DFT results

PBEsol predicts that the (100) face of orthorhombic Cd2 S2 Se1 Zn1 [Imm2] (slab thickness = 4.1 Å) has an electron affinity (EA) of 3.7 eV.
HSE06 predicts that a Pt_Pd center in rhombohedral Br6 Ca1 Pd1 [R-3] (on 1 of 4 sublattice sites) has a theoretical largest eigenvalue gap in the neighborhood of the Fermi level of 1.614 eV and a theoretical highest occupied to lowest unoccupied eigenvalue gap of 1.614 eV.
r2SCAN predicts that the (110) face of cubic Ba2 Mo1 O6 Zn1 [Fm-3m] (slab thickness = 11.6 Å) has an ionization potential of 5.7 eV.
PBE gives a P_C center (site 3 of 3) in trigonal C6 Si1 Sn5 [P31m] (on 1 of 18 sublattice sites) a theoretical largest eigenvalue gap in the neighborhood of the Fermi level of 1.673 eV and a theoretical highest occupied to lowest unoccupied eigenvalue gap of 0.000 eV.
WC predicts that the (100) face of orthorhombic ordered Ge0.5Si0.5O2 [Cmmm] (slab thickness = 6.1 Å) has a theoretical Eg of 3.3 eV.
PBE gives the (0001) surface of β-Ge3N4 [P63/m] (4.6 Å film) (remark: doubtful: it includes the strain energy of another functional's geometry) a surface energy per unit area of 2.0 J/m^2.
PBE predicts that an In_Cd center in rhombohedral Cd1 S3 Sn1 [R-3] (on 1 of 6 sublattice sites) has a substitution energy of 0.2 eV.
PBE predicts that the (10-11) face of ilmenite-type NaNbO3 (slab thickness = 4.4 Å) has an electron affinity (EA) of 2.3 eV.
PBE+D3(BJ) predicts that a two-dimensional structure of 1T-TiSe2 [P-3m1] (4L) has a cleavage energy Ecl of 0.6 J/m^2.
PET-OMat-S+D3(BJ) (machine-learned potential) gives monoclinic Al2 N6 Sc3 Y1 [C2] an atomic volume of 11 Å^3/atom.
revPBE+D3(BJ) predicts that the (010) face of monoclinic ordered In0.8Al0.2P0.6Sb0.4 [Cm] (slab thickness = 6.4 Å) has a theoretical Eg of 0.5 eV.
PBE predicts that ilmenite-type MnNiO3 (remark: not the ground state) has a net magnetic moment μ of 1.0 Bohr magnetons per atom. Experimentally, it has a saturation moment per atom of 0.088 μB (298 K, room temperature, not ground state).
PBE+D3 gives the (010) surface of GeSiN2O [Cm] (4.5 Å film) an ionization potential of 6.3 eV.
LDA gives a two-dimensional structure of trigonal Hf1 Se1 Te1 [P3m1] (number of layers: 1) (remark: doubtful) a WF of 5.0 eV.
MACE-MPA-0 (machine-learned potential) predicts that MgCu [P4mm] has an atomic volume of 16 Å^3/atom.
PBEsol predicts that the (11-20) surface of TiWN2 [P-6m2] (8.5 Å film) has a mean NN distance of 2.072 angstrom, a slab thickness d between the centres of the outermost atoms of 7.006 angstrom and a smallest interatomic separation of 1.985 angstrom.
PBE gives a neutral V_Ni center in rhombohedral Al4 Ni1 [R-3m] (35 atoms/cell) an electronic density of states near the Fermi level (within about 0.4 eV) of 0.394 states/eV per atom.
LDA gives a two-dimensional structure of α-GeSe [Pnma] (number of layers: 1) an electron affinity (EA) of 3.7 eV. Experiment gives GeSe (Pnma) an electron affinity of 4.27 eV (ionisation energy less the band gap).
LDA gives a Cd_Li center in cubic Li2S (on 1 of 32 sublattice sites) a total spin magnetic moment of the cell of 0.994 Bohr magnetons and a highest spin moment of any atom of 0.282 Bohr magnetons.
rev-vdW-DF2 gives a neutral V_Te center (next to 3 Bi and 3 Sn) in rhombohedral Bi1 Sb1 Sn1 Te4 [R3m] (28 atoms/cell) a mean outward NN displacement Δr around the defect of -0.138 angstrom and a maximum host-atom displacement of 0.216 angstrom.
PET-MAD-S 1.6 (machine-learned potential) predicts that the (100) face of tetragonal ordered AlP0.2As0.8 [I-4m2] (slab thickness = 4.0 Å) has a surface energy per unit area of 0.7 J/m^2.
PBEsol predicts that the (11-20) surface of Ga2PAs [P3m1] (5.9 Å film) has an electron affinity (EA) of 4.6 eV.
PBE gives a neutral Zr-on-Sb antisite in Zr2Co2PSb [R3m] (24-atom cell, from the pure elements) a formation enthalpy of 3.6 eV.
LDA gives cubic ordered AlAs0.75P0.25 [P-43m] a CBM effective mass of 0.30 m_e.
LDA gives HfSn2S5Se [Cm] (remark: doubtful: it includes the strain energy of another functional's geometry) a formation energy from the elements of -0.8 eV atom⁻¹.
HSE06 predicts that neutral As on the Br site in KSn2AsBr2 [P-6m2] (24-atom cell) has a theoretical largest eigenvalue gap in the neighborhood of the Fermi level of 0.240 eV.
PET-OMAD-S+D3(BJ) (machine-learned potential) predicts that tetragonal ordered CsPbI2.5Br0.5 [I4/mmm] has an isotropic shear modulus μ (Hill approximation) of 7.69 GPa, an E_Hill of 20.38 GPa, a largest normal-mode wavenumber at the simulation cell's Brillouin-zone center of 151.6 1/cm, a Poisson's ratio (Hill) of 0.325, a longitudinal sound speed in the polycrystalline material of 2.401 km s⁻¹ and an isotropic aggregate VS of 1.222 km s⁻¹.
LDA predicts that the (101) face of tetragonal Fe1 Mn1 [P4/mmm] (slab thickness = 15.8 Å) (remark: doubtful) has an electronic density of states near the Fermi level (within about 0.2 eV) of 1.440 states/eV per atom.
LDA gives a two-dimensional structure of monoclinic ordered Si1.5Ge0.5CO2 [C2] (number of layers: 1) (remark: doubtful) an electron affinity (EA) of 4.8 eV.
MEAM (force field) predicts that the (11-20) face of trigonal C1 Si3 [P3m1] (slab thickness = 5.1 Å) has a surface energy per unit area of 1.9 J/m^2.
r2SCAN+D4 predicts that a neutral V_Br center in tetragonal BiOBr (24 atoms/cell) (remark: doubtful: the moment doesn't fit the electron count, so bands are partly filled on this k-mesh) has a theoretical largest eigenvalue gap in the neighborhood of the Fermi level of 2.222 eV and a theoretical highest occupied to lowest unoccupied eigenvalue gap of 0.000 eV. Experiment gives undoped BiOBr (P4/nmm) a band gap of 2.77 eV.
PBEsol predicts that tetragonal Bi1 Cl1 F2 [P4/mmm] (remark: doubtful: the cell and its end members may not have kept one structure) has an energy of mixing ΔE_mix (reference states: BiF3 and BiCl3, both in space group Pm-3m) of 1.891 meV atom⁻¹.